crystal & symmetry & case & method & remark & result & measured \\
\hline
Hf₂RhCu & P4/mmm & - & PET-OMAD-S (machine-learned potential) & - & shear modulus (VRH average) 26.29 GPa; VRH Young's modulus 74.38 GPa; C11 159.4 GPa; C12 151.2 GPa; C13 123.7 GPa; C33 186.2 GPa & - \\
KNaTeBr₆ & P312 & - & LDA & without LO-TO splitting & ω_max(Γ) 210 1/cm & - \\
MgZn5S2Se4 & Cm & - & HSE & - & theoretical band gap 2.73 eV & - \\
Ge₃Si₅ & R3m & +1.6% [0001] uniaxial strain & HSE & without LO-TO splitting & ω_max(Γ) 500 1/cm & - \\
V₄FeW₃ & Im3̄m & sheared by +3.6% between the [110] and [001] axes & r²SCAN & - & minimum optical phonon frequency ω_min at the Γ point (imaginary modes negative) 139.0 1/cm & - \\
Ta₂Pb & I4/mmm & - & HSE & - & volume per atom 19.6 A^3/atom & - \\
Ga₂B₆N₅P₃ & P3m1 & - & PET-OMat-S (machine-learned potential) & - & shear modulus (VRH average) 104.3 GPa; VRH Young's modulus 265.4 GPa; C11 318.5 GPa; C12 138.3 GPa; C13 77.78 GPa; C33 545.2 GPa & - \\
GeSi₆C & P3m1 & under biaxial strain of +0.5% in the (0001) plane & PET-MAD-S 1.6 (machine-learned potential) & - & volume per atom 18.1 A^3/atom & - \\
Sc3TiZn4 & P4/mmm & - & r²SCAN & - & density ρ 5.238 g/cm^3; average nearest-neighbor distance ⟨dNN⟩ 2.815 Å; unit-cell parameter a 3.269 Å; unit-cell parameter c 13.18 Å; mean distance between the Zn site and its first-shell neighbors 3.013 Å & - \\
CuSn₂Sb & R3m & with the lattice vectors of AuSn₂Sb & r²SCAN & - & ρ0λ within the basal plane 14.59 10⁻¹⁶ Ω m²; bulk resistivity × MFP, c direction 10.76 10⁻¹⁶ Ω m² & - \\
GeSe₂ (germanium diselenide) & P6₃mc & - & optB88-vdW & - & minimum optical phonon frequency ω_min at the Γ point (imaginary modes negative) 20.84 1/cm & - \\
LaAg₂Al₂ & I4/mmm & at a pressure of 3 GPa & GGA-PBEsol & - & electronic density of states near the Fermi level (within about 0.2 eV) 0.632 states/eV per atom & - \\
C40 TaSi2 & P6422 & - & HSE & - & volume per atom 14.4 A^3/atom & volume = 14.47 Å³/atom (diffraction) \\
Ga₄AlBAs₆ & P3m1 & - & GGA-PBEsol & - & heat of formation -0.18 eV/atom & - \\
AlB2-type lutetium diboride & P6/mmm & - & GGA-PBEsol & - & electronic density of states near the Fermi level (within about 0.4 eV) 0.282 states/eV per atom & - \\
Ag₂HgGeTe₄ & I4̄2m & under biaxial strain of +1.5% in the (100) plane & PET-OMat-S+D3(BJ) (machine-learned potential) & - & minimum optical phonon frequency ω_min at the Γ point (imaginary modes negative) 17.05 1/cm & - \\
PbSe2 & I4/mcm & -0.75% biaxial strain in the (001) plane & r²SCAN & - & strain energy per atom 0.978 meV atom⁻¹; average in-plane stress (tensile positive) -0.762 GPa & - \\
Ba₃InO₄F & I4/mcm & - & vdW-DF3-opt2 & - & volume per atom 17.9 A^3/atom & - \\
SnZn₄Te₅ & P3m1 & - & HSE & doubtful: the run may have ended in a false, metastable or unconverged electronic or spin state & theoretical band gap 0.24 eV & - \\
ZnWSe₄ & C2/c & - & r²SCAN+rVV10 & - & electronic density of states near the Fermi level (within about 0.4 eV) 0.231 states/eV per atom; shear modulus (VRH average) 10.14 GPa; VRH Young's modulus 27.45 GPa; νH 0.354 & - \\
Mg₃Hg₂ZnS₆ & P3m1 & - & GGA-PBEsol & - & minimum optical phonon frequency ω_min at the Γ point (imaginary modes negative) 21.58 1/cm & - \\
Sc₄La₃BiO₁₂ & P1 & biaxially strained by +2% in the (001) plane, cell otherwise fixed & r²SCAN & - & average in-plane stress (tensile positive) 5.440 GPa & - \\
GaAlPSb & Pmc2₁ & - & HSE & - & theoretical lowest direct bandgap 0.929 eV; hole effective mass mh* harmonically averaged over directions 0.244 mₑ; shear modulus (VRH average) 41.05 GPa; VRH Young's modulus 102.7 GPa; νH 0.251; Vickers hardness predicted by an empirical model 6.198 GPa & - \\
ScHf₄Ti & Amm2 & - & HSE & - & volume per atom 22.0 A^3/atom & - \\